Simulation summary

Compound  Space group  Method  Remark  Result  measured
MnNSbTh  P4/nmm, tetragonal  r²SCAN+rVV10  -  largest site-resolved magnetic moment 4.02 μ_B; net magnetization 0.00 T; ferromagnetic stabilization energy relative to the lowest competing magnetic order -348 meV per magnetic atom  -
CsNa2Sb  P-3m1, trigonal  r²SCAN+rVV10  -  density 3.43 g/cm^3; decomposition energy (negative if stable) 6 meV atom⁻¹; atomisation energy per atom 2.02 eV per atom  -
Cs2F2O2Sn  I4/mmm, tetragonal  HSE  -  theoretical VBM–CBM gap 2.52 eV  -
Sr2CrSbO6  C2/m  r²SCAN  -  atomic volume 12.2 Å³/atom  -
I3PbTl  Cmcm, orthorhombic  r²SCAN+rVV10  -  magnetic moment 0.00 μ_B/atom  -
α-FeNaO2  R-3m, rhombohedral  r²SCANh  -  magnetic moment 1.25 μ_B/atom  saturation moment per atom = 1.25 μB (in a saturating field, pulsed-field magnetization to 25 T)
HfS4Sr2  I4/mmm, tetragonal  HSE  -  theoretical minimum direct band gap 1.66 eV  -
Ni5O8Sb  Immm, orthorhombic  r²SCAN+U  -  density 6.05 g/cm^3; decomposition energy (negative if stable) 68 meV atom⁻¹  -
CaCdZn  Imm2, orthorhombic  r²SCAN  -  density 5.16 g/cm^3; electronic DOS g(EF) 0.50 per eV per atom  -
Br3CsCu  C222_1, orthorhombic  r²SCAN+rVV10  -  density 4.86 g/cm^3; decomposition energy (negative if stable) 10 meV atom⁻¹; atomisation energy per atom 2.96 eV per atom  -
Bi2CeO4Se  P4/mmm, tetragonal  HSE  -  theoretical VBM–CBM gap 1.07 eV  -
KNi3Se6  P-31m  r²SCAN+rVV10  the magnetic order is undecided  magnetic moment 0.10 μ_B/atom  -
BeO6Si2Zn  C222, orthorhombic  r²SCAN  -  atomic volume 12.3 Å³/atom  -
BiHgIO2  P2_1/m, monoclinic  HSE  -  atomic volume 25.5 Å³/atom  -
F6GeNa2Sn  Pm, monoclinic  HSE  -  theoretical minimum direct band gap 4.82 eV  -
Ba2Fe3O8Sm  P4/mmm, tetragonal  r²SCAN linear response, mean field  -  mean-field Néel temperature T_N from linear-response theory 1018 K  -